{"formula": "manganese monogermanide", "sg": "P6/mmm", "case": "with the lattice vectors of MnSn", "xc": "HISS", "computed band gap [eV]": 0.00, "observed": "unstrained MnGe (P213): band gap = 0 eV (a metal, no gap)"}